1. PtAuAl4 in P4/mmm: PBEsol mean atomic volume 17.6 Å³ per atom
2. Ca2CdTe3 in P-3m1, #164: r2SCAN+D4 CBM effective mass 0.38 m_0
3. Au2Cu9Pt in P-3m1, #164: optPBE-vdW mean atomic volume 13.5 Å³ per atom
4. W4Mo in Fmmm, +1.6% uniaxial strain along [010]: HSE06 near-Fermi-level density of states (DOS, window half-width ≈ 0.2 eV) 0.349 states/eV per atom, energy relative to the unstrained structure 4.438 meV atom⁻¹, tension-positive uniaxial stress 5.682 GPa
5. AuMgSr2 in Amm2, #38: PET-OMat-S (machine-learned potential) ΔEf -0.42 eV/atom
6. AsS3Y4 in I4/mmm, #139: optB88-vdW near-Fermi-level density of states (DOS, window half-width ≈ 0.2 eV) 0.414 states/eV per atom
7. LaPd2Sb2Sr in P-3m1, #164: PBEsol+U near-Fermi-level density of states (DOS, window half-width ≈ 0.2 eV) 0.393 states/eV per atom
8. CdHgMg2Te4 in I-4, #82: SevenNet-0 (machine-learned potential) bulk modulus B0 36 GPa
9. tetragonal IrV, +0.5% biaxial strain parallel to (100): MACE-MPA-0 (machine-learned potential) energy relative to the unstrained structure 1.140 meV atom⁻¹, direction-averaged in-plane stress σip (positive for tension) 2.609 GPa
10. PtSi2 in Fm-3m, #225: HSE06 lowest ω_opt(Γ) (< 0 if imaginary) 262.2 cm-1
11. BiCsNa2 in Pmmn, #59, uniaxially strained by -0.5% along [010]: HSE06 calculated E_gap 0.38 eV
12. copper aluminium diselenide (CuAlSe2) in P63/mmc, #194: DSH calculated min. direct gap 2.579 eV; vs observed: CuAlSe2 (I-42d): band gap = 2.7 eV
13. BaBiSbO6 in P312: PBEsol calculated E_gap 1.87 eV
14. Lu4C3 in I-43d: r2SCAN (remark: without LO-TO splitting) top zone-centre optical mode 567 cm-1
15. RuIr5 in Cmmm: LDA near-Fermi-level density of states (DOS, window half-width ≈ 0.2 eV) 0.877 states/eV per atom
16. Ge2S4Se6Sn3 in P3m1, #156: r2SCAN+D3(BJ) mean atomic volume 23.6 Å³ per atom
17. Pd2Sc3Zn in P4/mmm, #123: PBEsol lowest ω_opt(Γ) (< 0 if imaginary) 87.30 cm-1, phonon-limited basal-plane resistivity at room temperature 16.76 micro-ohm cm, e-ph resistivity at room temperature (I ∥ c) 41.27 micro-ohm cm, electron-phonon coupling strength λ 0.358, mean free path of electrons at room temperature 5.531 nm
18. Mg2Zn3S3Se2 in R3m: PET-MAD-S 1.6 (machine-learned potential) mean atomic volume 22.1 Å³ per atom
19. Cu2HfSe3 in C2/m, #12: PET-OMat-S (machine-learned potential) (remark: without LO-TO splitting) top zone-centre optical mode 240 cm-1
20. Ba3O9SrTa2 in P-3m1, #164, +2.4% biaxial strain parallel to (10-10): PET-OMat-S (machine-learned potential) mean atomic volume 16.6 Å³ per atom; vs observed: unstrained Ba3O9SrTa2 (P63/mmc): volume = 16.34 Å³/atom (diffraction)
21. Cd2SSe3Sn in Cm, #8: r2SCAN ε(0) 9.4
22. Ba2ZnTe2F2 in P-4m2, +2.25% shear strain between [001] and [100]: r2SCAN lowest ω_opt(Γ) (< 0 if imaginary) 62.59 cm-1, relative permittivity εr (electronic contribution, averaged over directions) 5.201, directionally averaged long-wavelength refractive index 2.280
23. Ca4Sn2SeS7 in Pm: PBEsol ΔEf -1.43 eV/atom
24. LiLuS2 in R-3m: r2SCAN relative permittivity εr (electronic contribution, averaged over directions) 5.407, directionally averaged long-wavelength refractive index 2.325, extraordinary minus ordinary refractive index -0.222